Calculated properties

r2SCAN+rVV10 run on TiO(OH)2 [Amm2] finished: ΔH_f = -2.16 eV atom⁻¹
rev-vdW-DF2 run on NaSb3F10 [P63] finished: ΔH_f = -2.48 eV atom⁻¹
HSE06+D3 run on tetragonal CsPb2Br5 [I4/mcm] finished: ΔH_f = -1.28 eV atom⁻¹
DFT (r2SCAN) run on Na2PtCl4 [P4/m] finished: ΔH_f = -1.41 eV atom⁻¹
r2SCAN+rVV10 run on WOBr2 [C2/m] finished: ΔH_f = -1.17 eV atom⁻¹; vs expt.: WOBr2 (phase not stated): formation enthalpy = -557.3 kJ/mol (single crystal)
r2SCAN+rVV10 run on NbSi2P4H [P63/mmc] finished: ΔH_f = -0.38 eV atom⁻¹
r2SCAN+rVV10 run on HgPt4S5 [C2/c] finished: ΔH_f = -0.45 eV atom⁻¹
DFT (r2SCAN) run on MoPoO4(SO4) [P3m1] finished: ΔH_f = -1.53 eV atom⁻¹
DFT (r2SCAN) run on GdReH9 [P-6m2] finished: ΔH_f = -0.20 eV atom⁻¹
r2SCAN+rVV10 run on RbAuS [Cmcm] finished: ΔH_f = -0.85 eV atom⁻¹
hybrid DFT (HSE06) run on PON [Pna21] finished: ΔH_f = -1.21 eV atom⁻¹; vs expt.: PON (alloy, I-42d): formation enthalpy = -371.7 kJ/mol (298 K, high-temperature solution calorimetry in sodium molybdate melt)
r2SCAN+rVV10 run on alpha-V2O5 [Pmmn] finished: ΔH_f = -2.49 eV atom⁻¹; vs expt.: formation enthalpy = -373 kcal/mol (298 K)